Calculated properties

We ran TM on a neutral Sc-on-Mn antisite (ScMn) in spinel Sc₂MnS₄ (28 atoms per supercell) (remark: not the ground state; doubtful: the moment doesn't fit the electron count, so bands are partly filled on this k-mesh) and found that its calculated max. energy gap near E_F is 1.017 eV and its calculated HOMO-LUMO gap is 0.000 eV.
When Nb substituting for Hf in K2HfTeO6 (Fm-3m) (1 in 4) is calculated with AM05, the calculated max. energy gap near E_F is 1.572 eV and the calculated HOMO-LUMO gap is 0.000 eV.
We ran r2SCAN+D4 on Ag2Ga2Se3Po (C2) and found that its calculated max. energy gap near E_F is 0.508 eV and its calculated HOMO-LUMO gap is 0.508 eV.
We ran DD-r2SCANH on W2SnS4Se2 (P1) and found that its calculated max. energy gap near E_F is 0.696 eV and its calculated HOMO-LUMO gap is 0.696 eV.
When Ge substituting for V in MgCo2V2O8 (C2/m) (1 in 4) is calculated with PBEsol0, the calculated max. energy gap near E_F is 1.391 eV, the calculated HOMO-LUMO gap is 0.000 eV, the total spin magnetic moment of the cell is 13 μ_B and the maximum atom-resolved spin moment is 2.890 μ_B.
We ran HSE06 on substitutional Cl on the S site (ClS) (site 1 of 3) in monoclinic S1 Se1 Zn2 (Cm, #8) (1 in every 9 substituted) and found that its calculated max. energy gap near E_F is 2.068 eV and its calculated HOMO-LUMO gap is 0.000 eV.
We ran LDA on orthorhombic Al1 As4 Ga6 P3 (Imm2, #44) and found that its calculated max. energy gap near E_F is 1.146 eV and its calculated HOMO-LUMO gap is 1.146 eV.
When cubic C6 N6 Ni1 Pt1 (Fm3̄m, #225) is calculated with HSE06, the calculated max. energy gap near E_F is 5.613 eV, the calculated HOMO-LUMO gap is 5.613 eV and the maximum atom-resolved spin moment is 1.723 μ_B.
When substitutional P on the N site (PN) (site 2 of 2) in orthorhombic Cd1 N2 Si1 (Pna2₁, #33) (1 in every 16 substituted) is calculated with HISS, the calculated max. energy gap near E_F is 2.746 eV and the calculated HOMO-LUMO gap is 2.746 eV.
When Ga substituting for Hg (next to 4 Te) in Hg2Zn5Se2Te5 (P1) (1 in 4) is calculated with r2SCAN+SOC, the calculated max. energy gap near E_F is 0.548 eV and the calculated HOMO-LUMO gap is 0.000 eV.
When tetragonal Cd1 Hg1 Mg1 Te3 (P4̄m2, #115) is calculated with HSE06, the calculated max. energy gap near E_F is 1.353 eV and the calculated HOMO-LUMO gap is 1.353 eV.
We ran r2SCAN0 on substitutional Cu on the Mn site (CuMn) (site 2 of 2) in triclinic manganese antimony telluride (P1̄, #2) (1 in every 4 substituted) (remark: not the ground state; doubtful: the moment doesn't fit the electron count, so bands are partly filled on this k-mesh) and found that its calculated max. energy gap near E_F is 0.882 eV, its calculated HOMO-LUMO gap is 0.000 eV, its total spin magnetic moment of the cell is 14.5 μ_B and its maximum atom-resolved spin moment is 4.697 μ_B.
We ran HSE06 on substitutional W on the As site (WAs) in tetragonal As1 H6 N1 O4 (I4̄2d, #122) (1 in every 4 substituted) and found that its calculated max. energy gap near E_F is 3.704 eV, its calculated HOMO-LUMO gap is 1.431 eV and its total spin magnetic moment of the cell is 1 μ_B.
When substitutional Te on the Cl site (TeCl) (site 2 of 2) in monoclinic Au1 Cl2 I1 Rb4 (P2/m, #10) (1 in every 8 substituted) is calculated with RS-DDH (remark: doubtful), the calculated max. energy gap near E_F is 2.713 eV.
When monoclinic As1 Bi1 Te4 Tl2 (P2/m, #10) is calculated with HSE06, the calculated max. energy gap near E_F is 0.539 eV and the calculated HOMO-LUMO gap is 0.539 eV.
We ran HSE06 on substitutional Cd on the Ca site (CdCa) in cubic calcium gallate (Fd3̄m, #227) (1 in every 4 substituted) and found that its calculated max. energy gap near E_F is 4.171 eV and its calculated HOMO-LUMO gap is 4.171 eV.
We ran PBEsol on substitutional Pd on the Sn site (PdSn) (6-fold site) in monoclinic tritin tetroxide (P2₁/c, #14) (1 in every 12 substituted) and found that its calculated max. energy gap near E_F is 0.787 eV and its calculated HOMO-LUMO gap is 0.787 eV. When Sn3O4 (P21/c) is measured, the band gap is 2.61 eV (nanostructure, diffuse reflectance).
We ran LDA on LaSAt (R-3m) and found that its calculated max. energy gap near E_F is 2.149 eV and its calculated HOMO-LUMO gap is 2.149 eV.
When tetragonal Be1 Cd1 Se2 (I4̄2d, #122) is calculated with SCAN0, the calculated max. energy gap near E_F is 3.651 eV and the calculated HOMO-LUMO gap is 3.651 eV.
We ran HSEsol on Cd2HgZn3Se6 (Cm) and found that its calculated max. energy gap near E_F is 1.419 eV and its calculated HOMO-LUMO gap is 1.419 eV.
We ran r2SCAN+D3(BJ) on I substituting for Te (site 2 of 2) in TeS (P212121) (1 in 16) and found that its calculated max. energy gap near E_F is 0.566 eV and its calculated HOMO-LUMO gap is 0.000 eV.
When hexagonal S2 Se1 Zn3 (P6₃mc, #186) is calculated with HSE06, the calculated max. energy gap near E_F is 2.695 eV and the calculated HOMO-LUMO gap is 2.695 eV.
We ran HSE06 on stannite-type Cu₂CdGeTe₄ (remark: doubtful) and found that its calculated max. energy gap near E_F is 0.634 eV.
We ran HSE06 on a neutral Te monovacancy (VTe) (next to 6 Sr) in tetragonal Ca1 Sr4 Te5 (I4/mmm, #139) (30 atoms per supercell) and found that its calculated max. energy gap near E_F is 1.533 eV, its calculated HOMO-LUMO gap is 0.515 eV, its total spin magnetic moment of the cell is 0.000 μ_B and its maximum atom-resolved spin moment is 0.000 μ_B.
When substitutional Ta on the W site (TaW) (site 2 of 2) in trigonal Mo2 S1 Se7 W2 (P3m1, #156) (1 in every 6 substituted) is calculated with r2SCAN+rVV10, the calculated max. energy gap near E_F is 0.259 eV and the calculated HOMO-LUMO gap is 0.000 eV.
We ran DD-PBE0 on monoclinic Cd3 Se3 Te1 Zn1 (Pm, #6) and found that its calculated max. energy gap near E_F is 1.541 eV and its calculated HOMO-LUMO gap is 1.541 eV.
We ran r2SCANh on monoclinic In5 P2 Sb3 (Cm, #8) and found that its calculated max. energy gap near E_F is 0.203 eV and its calculated HOMO-LUMO gap is 0.203 eV.
We ran DD-PBE0 on Sb substituting for Al in MgAl2O4 (I41/amd) (1 in 8) and found that its calculated max. energy gap near E_F is 4.287 eV and its calculated HOMO-LUMO gap is 4.287 eV.
When a neutral Sn monovacancy (VSn) (site 1 of 3) in monoclinic Ge1 O8 Sn3 (Cm, #8) (36 atoms per supercell) is calculated with r2SCANh, the calculated max. energy gap near E_F is 1.152 eV, the calculated HOMO-LUMO gap is 0.482 eV, the total spin magnetic moment of the cell is 4 μ_B and the maximum atom-resolved spin moment is 0.883 μ_B.
We ran HSE06 on Bi substituting for Co in Co4B6O13 (I-43m) (1 in 8) (remark: not the ground state) and found that its calculated max. energy gap near E_F is 2.633 eV, its calculated HOMO-LUMO gap is 0.378 eV, its total spin magnetic moment of the cell is 20 μ_B and its maximum atom-resolved spin moment is 2.711 μ_B.
When wolframite-type gallium tantalate (P2/c, #13) is calculated with HSE06, the calculated max. energy gap near E_F is 5.200 eV and the calculated HOMO-LUMO gap is 5.200 eV. As measured, GaTaO4 (P2/c) has a band gap of 4.61 eV (powder, diffuse reflectance).
When a neutral Cd monovacancy (VCd) (next to 3 S and 1 Se) in monoclinic Cd3 Mg3 S5 Se1 (Pm, #6) (24 atoms per supercell) is calculated with PBEsol+D3(BJ) (remark: doubtful: the moment doesn't fit the electron count, so bands are partly filled on this k-mesh), the calculated max. energy gap near E_F is 1.657 eV and the calculated HOMO-LUMO gap is 0.000 eV.